Computed values

According to hybrid DFT (HSE06), Ga substituting for Ag (site 1 of 2) in Ag3PS4 (Pmn21) (1 in 12) has a calculated widest gap near the Fermi level of 2.597 eV and a calculated gap between filled and empty levels of 2.597 eV. In experiments on undoped Ag3PS4 (Pmn21), the band gap is 2.43 eV (powder, diffuse reflectance).
According to DD-r2SCANH, S substituting for Br in H6AlO4Br (C2/c) (1 in 4) (remark: doubtful) has a calculated widest gap near the Fermi level of 4.875 eV.
According to r2SCAN+D3(BJ), Br substituting for N in rock-salt YN (Fm-3m) (1 in 16) has a calculated widest gap near the Fermi level of 0.493 eV and a calculated gap between filled and empty levels of 0.000 eV. Experiment gives undoped YN (Fm-3m) a band gap of 1.5 eV.
At the BEEF-vdW level, Rb2Sr4Bi2O9F (Cm) (pair in the far arrangement) shows a calculated widest gap near the Fermi level of 1.229 eV and a calculated gap between filled and empty levels of 0.668 eV.
At the M05-2X level, Zn at the Cd position (3-fold site) in Cd2InSbO6 (R3) (1 out of 6) shows a calculated widest gap near the Fermi level of 6.077 eV and a calculated gap between filled and empty levels of 6.077 eV.
According to r2SCANh, S at the O position (site 4 of 4) in BaPbZr2O6 (Cm) (1 out of 18) has a calculated widest gap near the Fermi level of 4.386 eV and a calculated gap between filled and empty levels of 4.386 eV.
According to DFT (r2SCAN), Bi substituting for Hf in HfZrO4 (I41md) (1 in 4) has a calculated widest gap near the Fermi level of 3.257 eV and a calculated gap between filled and empty levels of 0.388 eV.
According to DFT-PBEsol, Sc substituting for Zn in ilmenite-type ZnSnO3 (R-3) (1 in 8) has a calculated widest gap near the Fermi level of 1.491 eV and a calculated gap between filled and empty levels of 0.000 eV. In experiments on undoped ZnSnO3 (R-3), the optical gap is 3.7 eV (at an unstated temperature, by optical absorption).
At the MN15 level, Se substituting for I (site 2 of 2) in I (Cmcm) (1 in 32) (remark: doubtful) shows a calculated widest gap near the Fermi level of 2.363 eV and a calculated gap between filled and empty levels of 2.363 eV. Experimentally, undoped I (Cmce) has a band gap of 1.3 eV.
At the GW (G0W0@PBEsol) level, Pd at the Sn position in cassiterite (tin(IV) oxide) (1 out of 8) shows a calculated widest gap near the Fermi level of 2.559 eV and a calculated gap between filled and empty levels of 2.559 eV. In experiments on undoped SnO2 (P42/mnm), the band gap is 3.5 eV (approximate).
According to DD-PBE0, tin(II) oxide (Pca21) has a calculated widest gap near the Fermi level of 2.431 eV and a calculated gap between filled and empty levels of 2.431 eV. When SnO (P4/nmm) is measured, the band gap is 0.7 eV.
According to hybrid DFT (HSE06), Sn at the Sb position (next to 4 Ga) in Ga2AlSb3 (P31m) (1 out of 18) has a calculated widest gap near the Fermi level of 0.684 eV and a calculated gap between filled and empty levels of 0.000 eV.
According to hybrid DFT (HSE06), Mg at the Sc position in Cs2ScCl5 (P4/mmm) (1 out of 4) has a calculated widest gap near the Fermi level of 4.817 eV, a calculated gap between filled and empty levels of 0.286 eV, a net spin moment of the cell of 1 μB and a largest spin moment on one atom of 0.188 μB.
According to HSE06+SOC, the neutral Y vacancy in Na2YScSe4 (P2/m) (supercell of 32 atoms) (remark: doubtful: a hybrid seldom loses a moment, so this one has probably kept a false state from its start) has a calculated widest gap near the Fermi level of 2.130 eV, a calculated gap between filled and empty levels of 0.000 eV, a net spin moment of the cell of 0.002 μB and a largest spin moment on one atom of 0.000 μB.
At the rMS-RPBEl level, As at the S position (site 3 of 5) in NaPS3 (P21/m) (1 out of 24) shows a calculated widest gap near the Fermi level of 1.085 eV and a calculated gap between filled and empty levels of 1.085 eV.
According to rVV10, Zr2Sn3S5Se5 (P3m1) has a calculated widest gap near the Fermi level of 0.406 eV and a calculated gap between filled and empty levels of 0.406 eV.
At the hybrid DFT (HSE06) level, a neutral native Ba interstitial in ordered Ba0.5Sr0.25Ca0.25Se (P2/m) (supercell of 32 atoms) (remark: doubtful: the moment doesn't fit the electron count, so bands are partly filled on this k-mesh) shows a calculated widest gap near the Fermi level of 2.416 eV, a calculated gap between filled and empty levels of 0.000 eV, a net spin moment of the cell of 1 μB and a largest spin moment on one atom of 0.133 μB.
At the DD-r2SCANH level, vanadium at the Sc position (site 1 of 2) in discandium trisulfide (Fddd) (1 out of 16) shows a calculated widest gap near the Fermi level of 1.977 eV, a calculated gap between filled and empty levels of 1.977 eV, a net spin moment of the cell of 2 μB and a largest spin moment on one atom of 1.838 μB. Experimentally, undoped Sc2S3 (Fddd) has a band gap of 2.78 eV.
At the HSE06+D3(BJ) level, a neutral native S interstitial in H8CdC4N6S4 (P-1) (supercell of 46 atoms) shows a calculated widest gap near the Fermi level of 3.426 eV and a calculated gap between filled and empty levels of 3.426 eV.
At the hybrid DFT (HSE06) level, In5AlAs6 (Pm) shows a calculated widest gap near the Fermi level of 0.712 eV and a calculated gap between filled and empty levels of 0.712 eV.
According to hybrid DFT (HSE06), Ga5AlAs5Sb (Pm) has a calculated widest gap near the Fermi level of 0.991 eV and a calculated gap between filled and empty levels of 0.991 eV.
According to DD-r2SCANH, Cl substituting for I in ThPbI6 (P-31c) (1 in 24) has a calculated widest gap near the Fermi level of 3.730 eV and a calculated gap between filled and empty levels of 3.730 eV.
At the hybrid DFT (HSE06) level, S substituting for Cl in Sr2HFCl2 (P-4m2) (1 in 16) shows a calculated widest gap near the Fermi level of 3.558 eV, a calculated gap between filled and empty levels of 1.583 eV and a net spin moment of the cell of 1 μB.
At the r2SCAN+SOC level, a neutral Cs interstitial in Cs3Ag3P2 (R-3m) (32-atom cell) shows a calculated widest gap near the Fermi level of 1.611 eV and a calculated gap between filled and empty levels of 0.000 eV.
At the r2SCAN+D3(BJ)-ATM level, Br at the S position (site 5 of 6) in anorpiment (diarsenic trisulfide) (1 out of 24) shows a calculated widest gap near the Fermi level of 0.849 eV and a calculated gap between filled and empty levels of 0.849 eV. Measurements on undoped As2S3 (amorphous) find an optical gap of 2.32 eV (298 K, Tauc gap).
According to HISS, LiYMo3O8 (P3m1) has a calculated widest gap near the Fermi level of 3.104 eV and a calculated gap between filled and empty levels of 3.104 eV.
According to hybrid DFT (HSE06), CaBe2N2 (I4/mcm) has a calculated widest gap near the Fermi level of 3.691 eV and a calculated gap between filled and empty levels of 3.691 eV.
At the optB88-vdW level, ordered Ba0.5Sr0.5AgTeF (P4mm) shows a calculated widest gap near the Fermi level of 1.303 eV and a calculated gap between filled and empty levels of 1.303 eV.
According to hybrid DFT (HSE06), SrLaAgSeTe2 (Cmcm) has a calculated widest gap near the Fermi level of 1.646 eV and a calculated gap between filled and empty levels of 1.646 eV.
According to optB88-vdW, Hf substituting for Lu in KLi2LuSb2 (P-3m1) (1 in 4) (remark: doubtful: the moment doesn't fit the electron count, so bands are partly filled on this k-mesh) has a calculated widest gap near the Fermi level of 0.308 eV and a calculated gap between filled and empty levels of 0.000 eV.
According to DFT (r2SCAN), Zn at the Ga position in KGaSb4 (Pnma) (1 out of 8) (remark: doubtful) has a calculated widest gap near the Fermi level of 0.581 eV.
At the DFT (r2SCAN) level, Cr at the Fe position (4-fold site) in β-H3Fe2O3Cl (1 out of 8) shows a calculated widest gap near the Fermi level of 0.663 eV and a calculated gap between filled and empty levels of 0.663 eV.